DFT results

We ran DD-RSH-CAM on a Br-for-I substitution (site 1 of 2) in rhombohedral NaTl₂BiI₆ (space group No. 146) (site fraction 1/18) and found that its calculated widest gap near the Fermi level is 3.725 eV and its calculated gap between filled and empty levels is 3.725 eV.

When a neutral Li interstitial in RbAsO2 (space group Pbcm) (32-atom cell) is calculated with PBE0, the calculated widest gap near the Fermi level is 3.614 eV, the calculated gap between filled and empty levels is 1.528 eV, the net spin moment of the cell is 1 μB and the largest spin moment on one atom is 0.155 μB.

We ran B3LYP on monoclinic mercury(I) sulfate (Hg₂SO₄) (space group No. 13) and found that its calculated widest gap near the Fermi level is 3.419 eV and its calculated gap between filled and empty levels is 3.419 eV.

We ran CAM-B3LYP on a Mo-for-W substitution (site 2 of 2) in triclinic CuBiW₂O₈ (space group No. 1) (site fraction 1/8) (remark: doubtful: the cells may differ in a second way, such as a distortion that only some of them made, so their differences needn't come from the stated change) and found that its calculated widest gap near the Fermi level is 5.141 eV and its calculated gap between filled and empty levels is 5.141 eV. As measured, undoped CuBiW2O8 (P1) has a band gap of 1.97 eV (powder, band-edge photoluminescence).

We ran PBE0 on trigonal HfPt₄S₂Se₈ (space group No. 164) and found that its calculated widest gap near the Fermi level is 1.115 eV and its calculated gap between filled and empty levels is 1.115 eV.

When a Cl-for-F substitution (site 3 of 3) in orthorhombic BaSn₂F₅I (space group No. 51) (site fraction 1/20) is calculated with DD-r2SCANH, the calculated widest gap near the Fermi level is 4.188 eV and the calculated gap between filled and empty levels is 4.188 eV.

We ran HSE on monoclinic ordered GaAs₀.₈₇₅Sb₀.₁₂₅ (space group No. 6) and found that its calculated widest gap near the Fermi level is 0.911 eV and its calculated gap between filled and empty levels is 0.911 eV.

When monoclinic In₃Ga₃Al₂P₈ (space group No. 6) is calculated with DSH, the calculated widest gap near the Fermi level is 2.062 eV and the calculated gap between filled and empty levels is 2.062 eV.

We ran r2SCAN+rVV10 on a Sb-for-Pb substitution (site 1 of 3) in orthorhombic SrPb₃Ti₄O₁₂ (space group No. 38) (site fraction 1/6) (remark: doubtful: the moment doesn't fit the electron count, so bands are partly filled on this k-mesh) and found that its calculated widest gap near the Fermi level is 2.131 eV and its calculated gap between filled and empty levels is 0.000 eV.

When a Br-for-S substitution in orthorhombic IrGaS (space group No. 31) (site fraction 1/8) is calculated with HSE, the calculated widest gap near the Fermi level is 0.440 eV and the calculated gap between filled and empty levels is 0.000 eV.

When a Fe-for-Nb substitution in tetragonal La₂NbO₅ (space group No. 87) (site fraction 1/4) is calculated with r²SCAN, the calculated widest gap near the Fermi level is 1.875 eV and the calculated gap between filled and empty levels is 1.875 eV.

When Al substituting for Ga in Fr2RbGaF6 (space group Fm-3m) (1 in 4) is calculated with HSE, the calculated widest gap near the Fermi level is 7.758 eV and the calculated gap between filled and empty levels is 7.758 eV.